## tetragonal PbTiO3
PBE results
remark: doubtful: it relaxed to a cell whose proportions differ from the given one's by over 8%
formation energy from the elements: -2.30 eV atom⁻¹
experiment: formation enthalpy -1198.7 kJ/mol (macedonite, 298.15 K)

## TeMoO6 (P21/m), constrained to the WMoO6 lattice
PBEsol results
nearest-neighbor distance averaged over all atoms: 1.854 Å
mean distance d_avg of the 5 nearest atoms from the Te site: 1.907 Å

## GaAlN2 (gallium aluminum nitride) (Pmn21), uniaxial strain ∥ [100]: -1.2%
PBE results
theoretical minimum direct energy gap: 2.715 eV

## hcp Hf
LDA results
DOS within ~0.2 eV of EF: 0.792 states/eV per atom

## AgBSi (P63/mmc), at 10 GPa
PBEsol results
atomic volume: 12.7 Å³ per atom

## Rb (Im-3m)
PBE results
atomic volume: 90.7 Å³ per atom
experiment: volume 88.70 Å³/atom (90 K, diffraction)

## Ca-Pb compound Ca3Pb (Pm-3m), uniaxial strain ∥ [001]: +1.6%
PBE results
⟨vF⟩: 2.416 10⁵ m/s
strain-induced change in total energy: 1.085 meV/atom
longitudinal stress in uniaxial tension (+) or compression (−): 0.673 GPa

## CdHgS2 (P-4m2), -1.5% biaxial strain in the (001) plane
PBEsol results
lattice parameter a: 4.089 Å
cell parameter along the c axis: 5.971 Å
mass density: 6.273 g/cm³
nearest-neighbor distance averaged over all atoms: 2.526 Å
shortest Cd–neighbor distance in the first coordination shell: 2.521 Å
maximum distance from Cd to its first-shell neighbors: 2.521 Å